Zn₂HgS₂Se in P3m1, No. 156 by HSE06 => calculated smallest valence-to-conduction band gap at the same k-point 1.671 eV
AlInSb₂ in I4̄2d, No. 122, biaxial ε∥ = +1%, (001) plane by PBE+D4 => E_strain 1.340 meV/atom, avg. in-plane stress (+ = tension) 0.656 GPa
WMoS₄ in P6̄m2, No. 187, biaxial ε∥ = +1%, (0001) plane by GFN1-xTB (tight binding) (remark: doubtful: it relaxed to a cell whose proportions differ from the given one's by over 8%) => calculated energy gap 0.73 eV [measured: unstrained WMoS4 (alloy, P63/mmc): band gap 1.4 eV (photoluminescence at ambient conditions)]
Y₂Si₃P₄O₃ in P4̄2₁m, No. 113 by SevenNet-0 (machine-learned potential) => bulk modulus B0 80 GPa
HgCdS₂ in P4̄m2, No. 115 by PBE => average volume per atom 26.5 Å³ per atom
SbAlPAs in Pmm2 by PBEsol => formation enthalpy -0.07 eV/atom
GeSi₂C₃ in P6₃mc, No. 186 by PET-OMat-S (machine-learned potential) => formation enthalpy -0.03 eV/atom
stannite SnHgCu₂Se₄ in I4̄2m, No. 121 by PBE => cell parameter a 5.940 Å, unit cell dimension c 11.62 Å, ρ 6.174 g/cm^3, ⟨dNN⟩ 2.502 Å, shortest Hg nearest-neighbour distance 2.721 Å, maximum first-shell bond length around mercury 2.721 Å [measured: a = 5.829 Å (powder X-ray diffraction), density 6.45 g/cm³ (tetragonal)]
SnO2 in P42/nmc by SevenNet-0 (machine-learned potential) (remark: doubtful: the cell is unstable against strain in DFT) => elastic tensor component C11 249.5 GPa, elastic tensor component C12 231.3 GPa, elastic tensor component C13 72.94 GPa, elastic tensor component C33 172.9 GPa, elastic tensor component C44 -31.48 GPa
SnPb₄SeTe₄ in Imm2, No. 44, under uniaxial strain of -1.2% in the [001] direction by PBE => calculated smallest valence-to-conduction band gap at the same k-point 0.426 eV
Sn₃Ti₂S₅Se₅ in P3m1, No. 156, biaxial ε∥ = -1.5%, (0001) plane by PET-OMAD-S+D3(BJ) (machine-learned potential) => E_strain 4.170 meV/atom, avg. in-plane stress (+ = tension) -2.181 GPa
gallium(II) sulfide (GaS), atomically thin sheet by PBEsol => calculated smallest valence-to-conduction band gap at the same k-point 2.744 eV